Simulation summary

Calculations on the (10-10) surface of LaAu2ZnGa2 (P-3m1) (11.4 Å film) with DFT (PBEsol) yield a work function of 4.45 eV.
With DFT (r2SCAN), we obtain for the hexagonal Cu3In(0001) surface (P63/mmc, No. 194) (d_slab = 10.7 Å) a density of states within about 0.2 eV of the Fermi level of 0.341 states/eV per atom.
Calculations on the B(Si) defect in thortveitite-type YDS (substitution level 1/6) with TM yield a net spin moment of the cell of 1 μB and a largest spin moment on one atom of 0.577 μB.
Experiment gives undoped CaTiO3 (Pnma) a band gap of 3.2 eV (powder, 295 K, UV-vis absorption). Calculations on the Bi(Ca) defect in orthorhombic calcium titanium oxide (12.5% Bi substitution) with M08-SO yield a calculated widest gap near the Fermi level of 4.829 eV and a calculated gap between filled and empty levels of 0.000 eV.
Experimentally, CaMoO4 (I41/a) has a band gap of 3.87 eV (powder, optical band gap). With mBEEF, we obtain for scheelite-type calcium molybdenum oxide (I41/a, No. 88) a calculated widest gap near the Fermi level of 3.731 eV and a calculated gap between filled and empty levels of 3.731 eV.
With hybrid DFT (HSE06), we obtain for rhombohedral La4Zn2In (R-3m, No. 166) a calculated band gap of 0.00 eV.
Calculations on orthorhombic LiZrCu2Au2 (Imm2, No. 44) with DFT (PBEsol) yield a formation energy of -0.24 eV per atom.
With hybrid DFT (HSE06), we obtain for the Sn(Ga) defect in tetragonal Ti2Ga (I4/mmm, No. 139) (substitution level 1/9) a substitution energy of 0.47 eV.
Calculations on a (100) surface slab of V2MnPd8 (slab thickness of about 13 Å, indexed in the ordered cell, Pd atoms nearest the surface replaced with Ag) with DFT (PBEsol) (remark: doubtful) yield a mean distance to the nearest neighbour of 2.574 Å, a height between the outermost atoms of 11.96 Å and a distance from a replaced site to the nearest atom of the rest of the film of 2.718 Å.
Calculations on the neutral Vac(Pt) defect (8-fold site) in hexagonal BaPt4Al6 (P-6m2, No. 187) (33-atom supercell) with hybrid DFT (HSE06) yield a density of states within about 0.4 eV of the Fermi level of 0.306 states/eV per atom.
Calculations on cubic KRbReBr6 (F-43m, No. 216) with DFT (r2SCAN) (remark: not the ground state) yield a bulk modulus of 15 GPa.
With DFT (r2SCAN), we obtain for orthorhombic Mn5FeGeGa (Amm2, No. 38) a density of states within about 0.4 eV of the Fermi level of 0.824 states/eV per atom, a spin polarisation near the Fermi level of -1.65 % and a largest spin moment on one atom of 2.436 μB.
With DFT (r2SCAN), we obtain for the Sb(Se) defect in tetragonal Zn4S2SeTe (I-4, No. 82) (substitution level 1/5) a substitution energy of 2.56 eV.
Calculations on the hexagonal Mg3Y3PdCu2(10-10) surface (P-62m, No. 189) (d_slab = 19.2 Å) with DFT (r2SCAN) yield a work function of 3.15 eV.
Calculations on the (010) surface of MnP-type WP (Pnma) (4.8 Å film) with DFT (r2SCAN) yield a density of states within about 0.2 eV of the Fermi level of 0.477 states/eV per atom.
Calculations on the Ge(Ti) defect in D019 Ti3In (substitution level 1/18) with OFR2 yield a density of states within about 0.4 eV of the Fermi level of 1.194 states/eV per atom.
With hybrid DFT (HSE06), we obtain for the (111) surface of Mg2Rh6C (Fm-3m) (9.0 Å film) (remark: doubtful: it includes the strain energy of another functional's geometry) a surface energy of 1.89 J/m².
In the lab, MgBi2O6 (P42/mnm) shows a = 4.826, c = 9.719 Å (trirutile, X-ray diffraction). With DFT (r2SCAN), we obtain for trirutile MgBi2O6 a lattice constant a of 4.843 Å and a lattice constant c of 9.760 Å.
Calculations on the tetragonal Cs2SeF4Cl2(1 0 1) surface (I4/m, No. 87) (d_slab = 5.8 Å) with hybrid DFT (HSE06) yield an ionization energy of 6.75 eV.
With DFT (PBEsol), we obtain for Al substituting for Zn in Mg2ZnO3 (P-3m1) (1 in 4) a substitution energy of -0.93 eV.
With DFT (PBEsol), we obtain for monoclinic Au5Cu4Ga2 (C2/m, No. 12) a volume of 14.7 Å³ per atom.
With PET-MAD-S 1.6 (machine-learned potential), we obtain for hexagonal NbCu2 (P6/mmm, No. 191) a formation energy of 0.02 eV per atom.
With DFT (r2SCAN), we obtain for the neutral Vac(Bi) defect in monoclinic Y4BiAsTe2 (P2/m, No. 10) (32-atom host supercell, chemical potentials taken from the elemental phases) a formation energy of 3.09 eV.
With SG4, we obtain for tetragonal ThCuAsO (P4/nmm, No. 129) a volume of 16.0 Å³ per atom.
With vdW-DF-cx, we obtain for tetragonal Ir5Ge7 (I4mm, No. 107) a density of states within about 0.4 eV of the Fermi level of 0.385 states/eV per atom.
Calculations on the Zn(Pd) defect in tetragonal BaPd2P (I41/amd, No. 141) (substitution level 1/16) with DFT (PBEsol) yield a density of states within about 0.4 eV of the Fermi level of 0.323 states/eV per atom.
Calculations on Ga4Se3S (Cm) with PET-OMat-S+D3(BJ) (machine-learned potential) yield a volume of 23.8 Å³ per atom.
Calculations on the rhombohedral cadmium metastannate(11-20) surface (R3c, No. 161) (d_slab = 11.1 Å) with HISS+SOC yield an electron affinity of 4.97 eV.
With OFR2, we obtain for rhombohedral Cs3Ag3As2 (R-3m, No. 166) a formation energy of -0.40 eV per atom.
With HSE06+D3, we obtain for orthorhombic silver(I) tricyanomethanide (Ima2, No. 46) a calculated widest gap near the Fermi level of 4.874 eV and a calculated gap between filled and empty levels of 4.874 eV.
With MS1, we obtain for monoclinic BaSrAg2Sb2Se6 (Pm, No. 6) an energy of mixing from BaAgSbSe3 and SrAgSbSe3 in the P21/m structure of 2.924 meV/atom.
Calculations on the tetragonal V2WSi2(1 0 0) surface (P4/mbm, No. 127) (d_slab = 19.3 Å) with DFT-LDA yield a work function of 4.66 eV.